Crystal & Symmetry & Case & Theory & Remark & Ionisation energy [eV] & measured \\
\hline
rutile GeO₂(0 0 1) surface & P4₂/mnm, #136 & 8.7 Å thick layer & DFT-LDA & - & 7.31 & - \\
trigonal LuYLa₂O₆(112̄0) surface & P3m1, #156 & 5.7 Å thick layer & DFT (PBE) & doubtful: the cell's symmetry or starting geometry may have kept it from a lower structure & 3.91 & - \\
trigonal Al₂GaAs₃(112̄0) surface & P3m1, #156 & 10.1 Å thick layer & SCAN & - & 5.44 & - \\
orthorhombic TiZrO₄(1 0 0) surface & Pmma, #51 & 3.9 Å thick layer & DFT (PBE) & - & 7.21 & - \\
orthorhombic ZnMgHF₃(1 1 0) surface & Cmcm, #63 & 9.0 Å thick layer & DFT (PBE) & - & 7.58 & - \\
monoclinic ZrS₂(0 0 1) surface & P2₁/c, #14 & 9.3 Å thick layer & DFT (PBEsol) & - & 5.37 & ZrS2 (P-3m1): ionisation energy = 6.9 eV (single crystal, (001) face, photoemission threshold) \\
thortveitite-type Sc₂Si₂O₇(1 1 0) surface & - & 10.1 Å thick layer & DFT-LDA & - & 7.52 & - \\
C & Fd-3m & (111) surface, 22.6 Å film, hydrogen-capped & DFT (r2SCAN) & - & 3.40 & - \\
anhydrite (CaSO₄) & Cmcm, #63 & (1 0 0) face, 10.5 Å thick layer & PBEsol+D3(BJ) & - & 7.40 & - \\
monoclinic MoWS₃Se & Cm, #8 & free-standing 2D crystal, 2-layer & rev-vdW-DF2 & doubtful & 5.89 & - \\
monoclinic PbSnSTe(0 1 0) surface & Cm, #8 & 6.6 Å thick layer & DFT (PBE) & - & 4.46 & - \\
rhombohedral Al₂Ga₂SbAs₃(112̄0) surface & R3m, #160 & 10.4 Å thick layer & DFT-LDA & - & 5.01 & - \\
orthorhombic AlIn₂P₂As(1 0 0) surface & Imm2, #44 & 4.2 Å thick layer & DFT (r2SCAN) & - & 5.75 & - \\
1T-HfS₂ & P3̄m1, #164 & free-standing 2D crystal, layer number N = 1 & hybrid DFT (HSE06) & - & 6.99 & - \\
lonsdaleite Si(101̄0) surface & - & H-passivated thin film, t = 16.7 Å & DFT (PBEsol) & - & 4.43 & - \\
MoWSe₄ & - & free-standing 2D crystal & optB88-vdW & - & 5.32 & - \\